Calculated properties

We ran PET-MAD-S 1.6 (machine-learned potential) on Pb2Cd2S3Se (R-3m) and found that its bulk modulus is 64 GPa.
We ran LDA on MgSc2InN (P4/mmm, No. 123) and found that its formation energy is -1.12 eV/atom.
We ran MACE-MPA-0 (machine-learned potential) on LaCuAlSi2 (I-4m2, No. 119) and found that its bulk modulus is 91 GPa.
We ran MS-B86bl on ScRhCu2 (P4/mmm) and found that its formation energy is -0.45 eV/atom.
We ran PBEsol on AgSiF6 (P-1, No. 2) and found that its volume is 12.5 Å³/atom.
When Mn3Pt2 (P4/mmm) (-2% uniaxial strain along [100]) is calculated with PBEsol (remark: not the ground state; doubtful), the net magnetic moment is 1.71 μB/atom.
We ran PBE0+SOC on In2AlGa3As4Sb2 (Cm, No. 8) and found that its volume is 26.7 Å³/atom.
We ran r²SCAN+D3(BJ) on ordered Cd0.5Hg0.5S (Pmn21, No. 31) and found that its theoretical smallest direct gap is 0.593 eV.
We ran PET-OMat-S (machine-learned potential) on hcp Fe ((11-20) biaxial strain, ε = +1.5%) and found that its volume is 10.5 Å³/atom. Measurements on unstrained Fe (Im-3m) find a volume of 11.64 Å³/atom (10 K, diffraction).
We ran HSE06 on Y2ScN3 (Immm, No. 71) and found that its volume is 13.5 Å³/atom.
When BeCdSe2 (Pna21) is calculated with PBEsol, the mean electronic relative permittivity is 6.899 and the long-wavelength refractive index (mean over directions) is 2.627.
When MoPt (Pmma) (+1% uniaxial strain along [001], other dimensions held) is calculated with PET-MAD-S 1.6 (machine-learned potential), the lowest optical phonon at the zone centre (negative if imaginary) is 88.66 cm⁻¹.
We ran PBEsol on La2Mn2O3Te2 (Immm, No. 71) and found that its lowest optical phonon at the zone centre (negative if imaginary) is 55.47 cm⁻¹.
When Ag2CuAsS4 (I-4) is calculated with PBEsol (remark: doubtful: the gap is so narrow that the bands may be inverted), the mean electron effective mass is 0.05 m_e.
When InAlNSb (P3m1) is calculated with r²SCAN, the volume is 21.6 Å³/atom.
When Sr3Ca2Bi2O2 (P-4m2, No. 115) is calculated with HSE12s, the theoretical smallest direct gap is 1.152 eV.